Computed values

According to LDA, monoclinic Bi2PdS6 [No. 12] has an E_f of -0.4 eV/atom.

At the GGA-PBEsol level, SiGa [I-4m2] shows a density of states within about 0.2 eV of the Fermi energy of 0.413 states/eV per atom and a Fermi-surface average of vF of 11.94 10⁵ m/s.

According to GGA-PBEsol, tetragonal As2KMg2Na [No. 99] (ε_biax = +3% in the (100) plane, all other strains zero) has a strain-induced change in total energy of 8.650 meV per atom and a mean in-plane normal stress in the tension-positive convention of 1.914 GPa.

According to PET-OMAD-S (machine-learned potential), Ti3PtGe4 [Pm] has a bulk modulus B0 of 126 GPa.

According to CHGNet 0.3.0 (machine-learned potential), LiAgSn2 [P-3m1] has an average volume per atom of 25 Å^3/atom.

According to r²SCAN, tetragonal ordered Nb0.5Ta0.5C [No. 123] has an average volume per atom of 11 Å^3/atom.

According to PET-OMAD-S (machine-learned potential), tetragonal B2Nb2Ta [No. 127] (biaxially strained by +4.5% in the (001) plane) has a strain-induced change in total energy of 65.60 meV per atom and a mean in-plane normal stress in the tension-positive convention of 17.91 GPa.

At the PET-MAD-S 1.6 (machine-learned potential) level, NaNbO3 [R3m] shows an average volume per atom of 12 Å^3/atom. When NaNbO3 (Pbcm) is measured, the volume is 11.89 Å³/atom (diffraction).

According to HSE06@PBE, rhombohedral AsF6K has a theoretical band gap of 7.3 eV.

According to SevenNet-l3i5+D3(BJ) (machine-learned potential), trigonal BeCd3Se2Te2 [No. 156] has a minimum optical phonon frequency ω_min at the Γ point (imaginary modes negative) of 23.58 cm-1.

At the GGA-PBEsol level, rhombohedral GaInO6Sc2 [No. 146] (biaxially strained by +1% in the (11-20) plane) (remark: doubtful) shows a hole effective mass mh* harmonically averaged over directions of 1.809 m0.

According to GGA-PBEsol, hexagonal ordered Sn0.5Si0.5C [No. 186] has a bulk modulus B0 of 170 GPa.